DFT results

crystal, symmetry, case, method, result, experiment
Ru3Si, Fm-3m, -, GGA-PBEsol, magnetic moment 0.39 Bohr magnetons per atom, -
RePdO₄, "P2₁/c, No. 14", -, GGA-PBEsol, volume per atom 10.9 Å3/atom, -
cubic Hf₃N₄, "I4̄3d, No. 220", +3% (110) biaxial strain, HSE06, "calculated direct gap E_g,dir 1.892 eV; avg. in-plane stress (+ = tension) 9.484 GPa", "unstrained Hf3N4 (I-43d): band gap = 1.8 eV (at an unstated temperature, by x-ray absorption and emission)"
Ni₃Pd, "I4/mmm, No. 139", -, GGA-PBEsol, volume per atom 11.5 Å3/atom, -